Simulation summary

CeFe2P2 (No. 139) was studied in WC, where its calculated bandgap energy equals 0.00 eV.
Mg2ZnBe3As3H3 (No. 146) was studied in DFT-HSE06, where its electronic DOS in a window of about ±0.4 eV centered on the Fermi energy equals 0.065 states/eV per atom and its max. Γ phonon freq. (computed cell) equals 1572 cm-1.
Ba2ScAsS3O3 (Fmm2) was studied in DFT-r2SCAN (remark: doubtful), where its directionally averaged hole effective mass (harmonic mean) equals 0.734 m_e.
Within MACE-MPA-0 (machine-learned potential), Ta3CN2 (Amm2) is found to have a ΔHf of -0.75 eV per atom.
Within DFT-PBEsol, Rb2TeS2F4 (No. 12) is found to have an average high-frequency dielectric constant of 2.955 and a static refractive index n(0) averaged over directions of 1.719.
Within SevenNet-l3i5 (machine-learned potential), LaFe2Si2 (No. 139) is found to have a volume per atom of 16.3 Å^3/atom.
Within LC-ωPBE, NiNb2O6 (C2/m) is found to have a largest local magnetic moment (spin contribution) of 1.760 μ_B.
Within PET-OMat-S (machine-learned potential), Y2Fe2CSi2 (No. 12) (at 1.5 GPa) is found to have a volume per atom of 15.2 Å^3/atom.
Within DFT-HSE06, MgTlF3 (Pm-3m) is found to have a calculated Eg (direct) of 5.389 eV.
MgHgZn2Se4 (No. 121) was studied in DFT-PBEsol, where its volume per atom equals 24.8 Å^3/atom.
Within DFT-PBEsol, KLaTi2O6 (C2/m) (+2% uniaxial strain along [010]) is found to have a calculated bandgap energy of 3.51 eV.
Pt2CuIn (P4/mmm) was studied in PET-OMat-S (machine-learned potential), where its volume per atom equals 15.8 Å^3/atom.
wurtzite BeS was studied in AM05, where its calculated bandgap energy equals 3.55 eV. Experiment gives BeS (F-43m) a band gap of 5.5 eV.
Within r²SCAN+D3(BJ), rhombohedral MoS2 (-2% uniaxial deformation along [1-100]) is found to have a volume per atom of 17.7 Å^3/atom. Experiment gives unstrained MoS2 (R3m) a volume of 17.61 Å³/atom (diffraction).
Within SCAN0, Rb2TiCl4Br2 (I4/mmm) (+0.8% biaxial strain in the (001) plane) is found to have a calculated bandgap energy of 4.04 eV.
GeSiO3 (R-3) was studied in DFT-HSE06, where its lowest zone-center optical phonon frequency (negative if imaginary) equals 155.3 cm-1.
Na2MnSnBr6 (No. 146) was studied in DFT-r2SCAN (remark: without LO-TO splitting), where its ω_max(Γ) equals 166 cm-1.
Ge5Si (No. 156) (+1.6% uniaxial deformation along [0001]) was studied in r²SCAN-L, where its calculated bandgap energy equals 0.33 eV.
Within HSE06+D3(BJ), ordered InSe2.5S0.5 (No. 1) is found to have a lowest zone-center optical phonon frequency (negative if imaginary) of 38.68 cm-1.
Within PET-OMAD-S (machine-learned potential), MgBeGe2P4 (No. 82) is found to have a bulk modulus of 77 GPa.
BaSnS2 (No. 11) was studied in DFT-r2SCAN, where its aggregate shear-wave velocity VS equals 1.821 km/s and its Debye temperature (elastic) equals 196.2 K. In experiments on BaSnS2 (monoclinic, P21/c), the Debye temperature is 198 K (powder, calorimetric, heat capacity).
Within r²SCANh, chalcopyrite Ga0.5Al0.5As (No. 122) is found to have a calculated Eg (direct) of 2.232 eV.
AlAsO4 (No. 141) was studied in DFT-r2SCAN, where its volume per atom equals 9.8 Å^3/atom. In experiments on AlAsO4 (P3121), the volume is 13.63 Å³/atom (293 K, diffraction).
TiNbVN3 (Cm) was studied in HSE12s, where its electronic DOS in a window of about ±0.2 eV centered on the Fermi energy equals 0.500 states/eV per atom.